We ran r2SCAN, of the electrons alone, at long wavelengths on MoTeO6 (space group R-3) and found that its birefringence is 0.072 and its refractive index is 2.512. We ran DFT-HSE06 on RbB18N21 (space group Pm) and found that its calculated band gap is 4.71 eV. When GeAs (space group P4/m) (no spin) is calculated with DFT-r2SCAN, the volume is 33.0 Å³/atom. We ran r2SCAN+rVV10 on Ba4Al4Ge3Si (space group P63/mmc) and found that its magnetic moment is 0.00 μB/atom. When Ga2Te5 (space group P21/c) is calculated with r2SCAN+rVV10, the lattice thermal conductivity in its best direction at 300 K by the Boltzmann equation in r2SCAN is 2.94 W/(m K). When VTe (P63/mmc) is measured, the volume is 20.61 Å³/atom (diffraction). We ran r2SCANh on NiAs-type VTe (space group P63/mmc) and found that its volume is 23.4 Å³/atom. We ran DFT-r2SCAN on Al2Ca3Ge3O12 garnet and found that its shear modulus is 94 GPa and its Young's modulus is 234 GPa. We ran rev-vdW-DF2 on Ag3Br (space group Pmma) and found that its density is 7.75 g/cm³, its energy above competing phases is 49 meV/atom and its states at Fermi level is 0.19 per eV per atom. When TbTeF (space group P213) is calculated with DFT-r2SCAN, the density is 7.50 g/cm³ and the energy above competing phases is 75 meV/atom. We ran r2SCAN+rVV10 on the PdTl2As4Se8(100) surface (space group Cm) and found that its surface energy is 0.21 J/m2. We ran r2SCAN+rVV10 on VMg3S4 (space group I4/mmm) and found that its magnetic moment is 0.00 μB/atom. We ran DFT-HSE06 on Pd2NaCs3C4 (space group Cm) and found that its calculated least direct gap is 2.22 eV and its calculated band gap with spin-orbit coupling is 2.13 eV. When Y2GeO5 (space group C2/c) is calculated with DFT-HSE06, the magnetic moment is 0.00 μB/atom. We ran DFT-HSE06 on CuCo4Nb3Ti2Ge5 (space group I-4m2) and found that its calculated band gap is 1.02 eV. When the Pd2Li2H3(311) surface (space group Cmmm) is calculated with DFT-r2SCAN, the surface energy is 0.94 J/m2. When SrBa5Te2O12 (space group I41/a) is calculated with DFT-HSE06, the calculated least direct gap is 5.22 eV.